* CaAc2Te3 (Immm): r2SCAN+rVV10, from the optical spectrum ωp,intra 3.93 eV
* Na11Lu5C2P2 (P-3m1): r2SCAN volume 29 Å3/atom
* Zr4H5 (P-42m): r2SCAN maximum phonon frequency ω_max at the Gamma point (no NAC) 1300 cm-1, wavenumber of the softest optical phonon 147 cm-1, frequency of H vibrating in phase with its periodic images 1193 cm-1
* V2O5 (Pbcm): r2SCAN+rVV10 (remark: without LO-TO splitting) highest-frequency Γ mode without LO–TO splitting 967 cm-1; vs measured: V2O5 (Pmmn): highest zone-centre phonon = 992 cm⁻¹ (Raman spectroscopy)
* (111)-oriented TaRu3C surface (Pm-3m): PBEsol workfunction 5.1 eV
* LuSI (Pmmn): r2SCAN formation enthalpy -2.0 eV atom⁻¹
* Na2HgSiS4 (I-4): r2SCAN calculated VBM–CBM gap 2.6 eV
* LiAlP2S6 (R3): time-dependent LDA main EELS peak energy (TDDFT) 19.7 eV
* Rb3BP2 (Immm): r2SCAN+rVV10 formation enthalpy -0.5 eV atom⁻¹
* Na2NiRuAs2 (Ibam): r2SCAN volume 18 Å3/atom
* NiSi2P3 (Imm2): r2SCAN volume 17 Å3/atom
* KLiWO4 (Cc), temperature: 300: Boltzmann equation in r2SCAN mean relative phonon linewidth at 300 K (r2SCAN) 20.9 %